## IrHfSi (Pnma)
r²SCAN results
energy of formation: -1.16 eV/atom

## Ba2Zn2I (R-3m)
r2SCAN+rVV10 results
energy of formation: -0.83 eV/atom

## CsCl-type RhMg
r²SCAN results
energy of formation: -0.48 eV/atom

## K$_{22}$Si$_{10}$O$_{21}$ (P1)
r²SCAN results
energy of formation: -1.99 eV/atom

## Cu$_3$K$_3$Sb$_2$ (I$\bar{4}$3m)
r2SCAN+rVV10 results
energy of formation: -0.12 eV/atom

## GaIn$_2$Pt$_3$ (P6/mmm)
r2SCAN+rVV10 results
energy of formation: -0.54 eV/atom

## In$_2$AgMg$_2$Li (Pmma)
r²SCAN results
energy of formation: -0.17 eV/atom

## Zn$_2$Ir$_4$ReLi (P$\bar{6}$m2)
GGA-PBE results
energy of formation: -0.18 eV/atom

## ScAu2 (I4/mmm)
GGA-PBE results
energy of formation: -0.83 eV/atom
experiment: formation enthalpy = -250.2 kJ/mol, or -0.8644 eV/atom (high-temperature direct synthesis calorimetry)

## Hf$_2$CaSe$_4$ (P2/m)
r2SCAN+rVV10 results
energy of formation: -1.66 eV/atom

## Zn$_2$BO$_4$H (P2$_1$)
r2SCAN+rVV10 results
energy of formation: -1.85 eV/atom
experiment: formation enthalpy = -3030 kJ/mol for Zn4B2H2O8 (powder, solution calorimetry in hydrochloric acid)

## SnPb$_3$Te$_4$ (R$\bar{3}$m)
r2SCAN+rVV10 results
energy of formation: -0.43 eV/atom

## Tb2FeN3 (Immm)
r²SCAN results
energy of formation: -1.41 eV/atom

## thallium gallium sulfide (C2/c)
HSE06 results
energy of formation: -0.70 eV/atom

## Zn$_2$CuYO$_4$ (P$\bar{3}$m1)
r²SCAN results
energy of formation: -2.08 eV/atom

## WTiC$_2$ (P6$_3$/mmc)
r²SCAN results
energy of formation: -0.60 eV/atom